Formula, Space group, Case, Theory, Remark, Volume per atom [A^3/atom], observed
2H-WSe2, P63/mmc, -, SevenNet-0+D3(BJ) (machine-learned potential), -, 20.2, volume = 20.15 Å³/atom (diffraction)
AuAgCo2In2, P-6m2, -, DFT (PBE), not the ground state, 17.3, -
Cu3Al3N2F6, P-4m2, at 4 GPa, DFT (PBE), -, 10.4, -
AlGa3O6, R3, +0.8% biaxial strain in the (10-10) plane, DFT (PBEsol), -, 9.5, -
Er4Co3Ga16, P4/mmm, -, DFT (PBE), -, 17.4, -
GaBNP, P3m1, -, rev-vdW-DF2, -, 13.3, -
Li2ZrWO6, R3, -, PET-OMat-S+D3(BJ) (machine-learned potential), -, 10.8, -
Si7C4Ge3, Imm2, -2.4% biaxial strain in the (001) plane, DFT (PBEsol), -, 13.4, -
InAlP2, R3m, -1.2% uniaxial strain along [11-20], DFT (r2SCAN), -, 22.9, -
In2Ga3PAs4, R3m, -, PET-MAD-S 1.6 (machine-learned potential), -, 24.5, -
LiSbZr2O6, P4/mmm, -, AM05, -, 13.6, -
Ta3Co3Ge2Si, P-6, -, DFT (PBEsol), -, 13.5, -
MgZn5O6, P3m1, +1.6% biaxial strain in the (10-10) plane, MACE-MPA-0+D3(BJ) (machine-learned potential), -, 12.3, -
SnNCl, P3m1, -2% uniaxial strain along [1-100], PBE+D3(BJ), -, 18.5, -
InAlPSb, R3m, -1% biaxial strain in the (0001) plane, DFT (r2SCAN), -, 27.1, -
Zr2V3W4Mo, Cmm2, +2% uniaxial strain along [010], DFT (r2SCAN), -, 16.2, -